Calculated properties

Within r2SCAN+rVV10, NiAs-type magnesium telluride [P6₃/mmc] is found to have an energy of formation of -1.0 eV/atom. Measurements on MgTe (P63mc) find a formation enthalpy of -208 kJ/mol (powder, tabulated experimental enthalpy).
Within r2SCAN+rVV10, monoclinic Ag₂CdSnSeS₃ [Pc] is found to have an energy of formation of -0.4 eV/atom.
Within r2SCAN meta-GGA, Zr4BN3 [Pm-3m] is found to have an energy of formation of -1.7 eV/atom.
Within r2SCAN+rVV10, CdClF [P4/nmm] is found to have an energy of formation of -1.9 eV/atom.
rhombohedral La₂BiTe [R3̄m] was studied in r2SCAN+rVV10, where its energy of formation equals -1.6 eV/atom.
Within r2SCAN meta-GGA, Y-123 (yttrium barium copper oxide) is found to have an energy of formation of -2.1 eV/atom. In the lab, Ba2YCu3O7 (Pmmm) shows a formation enthalpy of -2660 kJ/mol (solution calorimetry).
Within HSE06 hybrid DFT, tetragonal Na₂HgGeTe₄ [I4̄2m] is found to have an energy of formation of -0.5 eV/atom.
orthorhombic KNaPtTe₂ [Cmc2₁] was studied in r2SCAN+rVV10, where its energy of formation equals -0.9 eV/atom.
tetragonal CaLuMn₄Si₄ [P4/mmm] was studied in r2SCAN meta-GGA, where its energy of formation equals -0.5 eV/atom.
Within r2SCAN meta-GGA, orthorhombic Sc₃GeSe₂ [Immm] is found to have an energy of formation of -1.6 eV/atom.
Within HSE06 hybrid DFT, orthorhombic TeSeO₄ [Ima2] is found to have an energy of formation of -0.8 eV/atom.
Within vdW-DF-cx, RbTe [P63/mmc] is found to have an energy of formation of -0.8 eV/atom.
tetragonal NaCoAs [P4/nmm] was studied in r2SCAN+rVV10, where its energy of formation equals -0.3 eV/atom.
Within r2SCAN meta-GGA, orthorhombic ScPdSi [Pnma] is found to have an energy of formation of -1.0 eV/atom.
Within r2SCAN meta-GGA, hexagonal Zr₃GaC₂ [P6₃/mmc] is found to have an energy of formation of -0.9 eV/atom.
monoclinic LiMnTiO₄ [C2/c] was studied in r2SCAN+U, where its energy of formation equals -2.6 eV/atom.
Within r2SCAN+rVV10, orthorhombic SiTe (silicon monotelluride) [Cmc2₁] is found to have an energy of formation of 0.0 eV/atom.
Sr4SeS3 [C2/m] was studied in r2SCAN+rVV10, where its energy of formation equals -2.5 eV/atom.
tetragonal BaPd₂As₂ [I4/mmm] was studied in r2SCAN+rVV10, where its energy of formation equals -0.9 eV/atom.
monoclinic ordered In₀.₅Ga₁.₅O₃ [Cm] was studied in r2SCAN meta-GGA, where its energy of formation equals -1.9 eV/atom.
rhombohedral Fe₄CoAl₂ [R3̄m] was studied in r2SCAN meta-GGA, where its energy of formation equals -0.2 eV/atom.
Within r2SCAN meta-GGA, tetragonal ordered Mg₀.₇₅Zn₀.₂₅S [I4̄2m] is found to have an energy of formation of -1.5 eV/atom.
tetragonal Nb₂B [I4/mcm] was studied in r2SCAN meta-GGA, where its energy of formation equals -0.5 eV/atom.
orthorhombic Sc₄O [Cmce] was studied in r2SCAN+rVV10, where its energy of formation equals -1.3 eV/atom.
Within r2SCAN meta-GGA, tetragonal ThCo₂B₂ [I4/mmm] is found to have an energy of formation of -0.5 eV/atom.
tetragonal Zr₃SiO₈ [I4̄2m] was studied in DFT-LDA, where its energy of formation equals -3.6 eV/atom.
cubic V₆AuGa [Pm3̄] was studied in r2SCAN meta-GGA, where its energy of formation equals -0.2 eV/atom.
Within HSE06 hybrid DFT, monoclinic In₆Se₇ [P2₁/m] is found to have an energy of formation of -0.6 eV/atom.
monoclinic YNi₃Si₂ [C2/m] was studied in r2SCAN meta-GGA, where its energy of formation equals -0.8 eV/atom.
Within optB86b-vdW, Ac2C2I [C2/c] is found to have an energy of formation of -0.7 eV/atom.
Within r2SCAN meta-GGA, tetragonal CuZn₂GaTe₄ [I4̄2m] is found to have an energy of formation of -0.5 eV/atom.
cubic Fe₂IrGa [F4̄3m] was studied in r2SCAN meta-GGA, where its energy of formation equals -0.3 eV/atom.